r2SCAN gives CsTlZrF<sub>6</sub> (P312) a cell volume per atom of 24 Å³ per atom.

HSE12 gives α-PbO2-type SnO<sub>2</sub> a calculated smallest direct gap of 3.669 eV. Experimentally, SnO2 (Pbcn) has a band gap of 3.74 eV (film, optical transmission).

PBEsol predicts that ordered SrLuCuSe<sub>0.5</sub>S<sub>2.5</sub> (Cm) (remark: doubtful) has a static k value of 15.

r2SCAN predicts that Mg<sub>6</sub>GeO<sub>8</sub> (Fm-3m) (at 3 GPa) has a cell volume per atom of 10 Å³ per atom.